DFT (r2SCAN) predicts that TiSrBaS4 (P21/m, no. 11) has a theoretical band gap of 2.54 eV.

hybrid DFT (HSE06) predicts that chalcopyrite MgGeP2 has a theoretical band gap of 2.13 eV. When MgGeP2 (sphalerite, F-43m) is measured, the band gap is 2.0 eV.

DFT (r2SCAN) predicts that Zn3Mg2SSe4 (Cm, no. 8) has a theoretical band gap of 2.44 eV.

hybrid DFT (HSE06) gives Al2GaNAs2 (Imm2, no. 44) (remark: doubtful) a theoretical band gap of 0.36 eV.

HSE12s+SOC gives Sn2MoZrS8 (C2/m, no. 12) (remark: doubtful) a theoretical band gap of 0.38 eV.

hybrid DFT (HSE06) gives MoRh3Ga2 (P4/mmm) a theoretical band gap of 0.00 eV.

DFT (PBEsol) gives Ga4BSb5 (R3m, no. 160) a theoretical band gap of 0.00 eV.

DFT (PBEsol) predicts that Pd3TiSc2 (Cmmm, no. 65) has a theoretical band gap of 0.00 eV.

DD-r2SCANH predicts that double perovskite Sr2AlTaO6 (Fm-3m) has a theoretical band gap of 6.04 eV.

hybrid DFT (HSE06) gives Zn2MgO3 (P-4m2, no. 115) a theoretical band gap of 2.96 eV. When Zn2MgO3 (alloy, P63mc) is measured, the band gap is 3.99 eV (film, optical transmission).

hybrid DFT (HSE06) predicts that CsLi2SbBr6 (R-3) has a theoretical band gap of 3.70 eV.

ωB97X predicts that MgCaS2 (R-3m, no. 166) has a theoretical band gap of 8.60 eV.

HSE12s predicts that Bi4Pb2ZnHg (I-4, no. 82) has a theoretical band gap of 0.00 eV.

hybrid DFT (HSE06) predicts that NiRh2Sb (I4/mmm, no. 139) has a theoretical band gap of 0.00 eV.

LC-ωPBE gives Hg2AgBSe4 (I-4, no. 82) ((001)-plane biaxial strain: -1.6%) a theoretical band gap of 5.12 eV.

r2SCAN-L gives CdHgS2 (I-42d) (+1% biaxial strain in the (100) plane) a theoretical band gap of 0.41 eV.

DFT (PBEsol) gives SbPO4 (Cmcm, no. 63) a theoretical band gap of 3.59 eV.

DFT (LDA) gives CdAlLa2 (P4/mmm, no. 123) a theoretical band gap of 0.00 eV.

hybrid DFT (HSE06) predicts that Au2BaSiTe3Se (P1, no. 1) has a theoretical band gap of 1.40 eV.

hybrid DFT (HSE06) predicts that Ca2CuO3 (Immm) (-3% uniaxial strain along [100], other dimensions held) has a theoretical band gap of 0.00 eV. Measurements on unstrained Ca2CuO3 (Immm) find a band gap of 1.7 eV (electron spectroscopy).

DFT (LDA) predicts that Ga3Zr4Hf2N3 (P1, no. 1) has a theoretical band gap of 0.00 eV.

r2SCAN+D3(BJ)-ATM gives In6N3PAs2 (P31m) (at 8 GPa) a theoretical band gap of 0.00 eV.

TPSSh gives TiO2 (C2/m, no. 12) a theoretical band gap of 3.37 eV. Experiment gives TiO2 (phase not stated) a band gap of 3.2 eV (pure).

DD-r2SCANH+SOC predicts that CaSe2 (C2/c) (on the lattice of SrSe2) has a theoretical band gap of 1.60 eV.

M06-SX gives TlAgTe (Cmcm, no. 63) a theoretical band gap of 0.92 eV.

DFT (LDA) gives GaNH2 (P3m1, no. 156) a theoretical band gap of 3.44 eV.

DFT (r2SCAN) gives Cd2SiSeS3 (P1) a theoretical band gap of 2.26 eV.

hybrid DFT (HSE06) predicts that Al2Au2Se3Te (C2, no. 5) has a theoretical band gap of 1.92 eV.

hybrid DFT (HSE06) predicts that PbGaHf4 (I422, no. 97) has a theoretical band gap of 0.00 eV.

optPBE-vdW gives FeHf5S6 (P-31m, no. 162) (remark: not the ground state) a theoretical band gap of 0.00 eV.

hybrid DFT (HSE06) gives PtCo5 (Cmmm, no. 65) a theoretical band gap of 0.00 eV.

DFT (r2SCAN) predicts that AlGaIn2Sb4 (P-4m2, no. 115) has a theoretical band gap of 0.43 eV.